DFT results

compound & symmetry & case & method & remark & result & expt. \\
\hline
Ga8PAs7 & P2 & Cd substituting for Ga (site 3 of 4), 1 in 16 & HSE & doubtful: it includes the strain energy of another functional's geometry & substitution energy 1.6 eV & - \\
PdRuYLa(110) surface & F-43m, no. 216 & 7.4 Å thick film & GGA-PBEsol & - & surface energy 1.2 J/m² & - \\
Nb7BaO9 & P4/mmm, no. 123 & Ga on the Nb site (site 3 of 3), site fraction 1/14 & HSE & - & density of states within about 0.4 eV of the Fermi level 0.148 states/eV per atom & - \\
Mg2IrSi2 & P4/mbm & (100) surface, 6.2 Å film & HSE & - & work function 3.5 eV & - \\
Rb2HOBr(010) surface & P21/m, no. 11 & 8.8 Å thick film & GGA-PBEsol & - & electron affinity 1.5 eV & - \\
ScHfZr6 & Amm2 & neutral Hf vacancy, 32-atom cell, from the pure elements & HSE & doubtful: it includes the strain energy of another functional's geometry & formation energy 2.9 eV & - \\
CeH2P2O6 & - & sheet & HISS & - & ionization energy 8.5 eV & - \\
Hf2CSe & R3m, no. 160 & Mo on the Hf site (site 1 of 2), site fraction 1/14 & HSE & - & density of states within about 0.4 eV of the Fermi level 0.185 states/eV per atom & - \\
BaIrRhO6 & P312 & neutral Li interstitial, 27-atom cell & PBEsol+DMFT & - & largest lasting moment of a d shell in the paramagnet 0.098 μB; largest instantaneous moment of a d shell 1.258 μB & - \\
Al3CuAg3(110) surface & I4mm, no. 107 & 4.2 Å thick film & HSE & doubtful & density of states within about 0.2 eV of the Fermi level 0.241 states/eV per atom & - \\
ordered W0.5Mo0.5S1.5Se0.5 & Pm, no. 6 & nanosheet, 2-layer stack & rev-vdW-DF2 & doubtful & electron affinity 4.6 eV & - \\
CuAgLaGe2(100) surface & I-4m2, no. 119 & 6.4 Å thick film & SevenNet-0 (machine-learned potential) & - & surface energy 0.9 J/m² & - \\
Mo3Hf2Ge4 & P21/c, no. 14 & Ga on the Ge site (next to 1 Ge, 3 Hf and 5 Mo), site fraction 1/16 & r²SCAN & - & density of states within about 0.4 eV of the Fermi level 0.575 states/eV per atom & - \\
La4GeP2 & Cmcm, no. 63 & - & r2SCAN+SOC & doubtful: it includes the strain energy of another functional's geometry & formation energy -1.3 eV per atom & - \\
Zn8AgMg3 & P3m1, no. 156 & neutral missing Mg atom (next to 4 Mg and 12 Zn), 36 atoms per supercell, pure elements as reference & r²SCAN & - & formation energy 1.1 eV & - \\
ScSmO3 & Pnma, no. 62 & - & GGA-PBEsol & - & lattice constant a 5.725 Å; lattice constant b 7.898 Å; lattice constant c 5.504 Å; density 6.495 g/cm³; mean distance to the nearest neighbour 2.119 Å; shortest distance between two atoms 2.078 Å & a = 5.759, b = 7.963, c = 5.528 Å (orthorhombic perovskite, Pnma setting, powder X-ray diffraction, on the paper's own axes) \\
YRu2CP & Cmcm & (100) surface, 7.5 Å film & r2SCAN+SOC & - & work function 4.0 eV & - \\
K2LiScCl6 & I4/m & (100) surface, 6.9 Å film & HSE & - & electron affinity 1.8 eV & - \\
SnRb2As2 & Ibam, no. 72 & Te on the As site, site fraction 1/12 & DD-RSH-CAM & - & calculated widest gap near the Fermi level 0.852 eV; calculated gap between filled and empty levels 0.762 eV; net spin moment of the cell 1 μB; largest spin moment on one atom 0.143 μB & - \\
RhSi2 & Cmce, no. 64 & neutral interstitial Si, periodic cell with 48 atoms & SOGGA & - & density of states within about 0.4 eV of the Fermi level 0.276 states/eV per atom & - \\
BaSrRhGe & R3m & - & GGA-PBEsol & doubtful & mean Fermi velocity 2.038 10⁵ m/s & - \\
Sc4PdIn3 & - & (110) film, about 9 Å thick (on the ordered crystal's own axes), with Al for the outermost In & HSE12s & - & calculated band gap 0.0 eV & - \\
Cu2TlCsCl4(010) surface & I222, no. 23 & 7.9 Å thick film & HSE & - & ionization energy 7.0 eV & - \\
Cu2HfSc3(110) surface & P4mm, no. 99 & 9.0 Å thick film & GGA-PBEsol & - & work function 3.4 eV & - \\
ZrPbO3 & R-3, no. 148 & - & DFT-LDA & - & hole mass (harmonic mean over directions) 0.815 m_e & - \\
Co2Pd3Ni4 & C2/m & (001) surface, 11.0 Å film & DFT-LDA & doubtful: it includes the strain energy of another functional's geometry & surface energy 2.7 J/m² & - \\
Fe3PtNi4 & Pmmm & - & GGA-PBEsol & - & lattice constant a 2.556 Å; lattice constant b 5.042 Å; lattice constant c 7.103 Å & - \\
Rh3IrMo8Nb4 & Cm, no. 8 & - & r2SCAN+SOC & - & density of states within about 0.4 eV of the Fermi level 1.021 states/eV per atom & - \\
PtHfSe2Te2 & - & nanosheet & GGA-PBEsol & - & calculated gap between filled and empty levels 0.136 eV & - \\
NiPdLa2Sb2(11-20) surface & P-6m2, no. 187 & 4.5 Å thick film & GGA-PBEsol & - & ionization energy 3.9 eV & - \\
Ni3Pd2Co2(100) surface & Imm2, no. 44 & 6.4 Å thick film & GGA-PBEsol & - & density of states within about 0.2 eV of the Fermi level 1.335 states/eV per atom; spin polarisation near the Fermi level -72.61 %; largest spin moment on one atom 2.065 μB & - \\
Be2Si2NAs3 & C2 & - & GW (G0W0 from r2SCAN) & - & calculated band gap 1.5 eV & - \\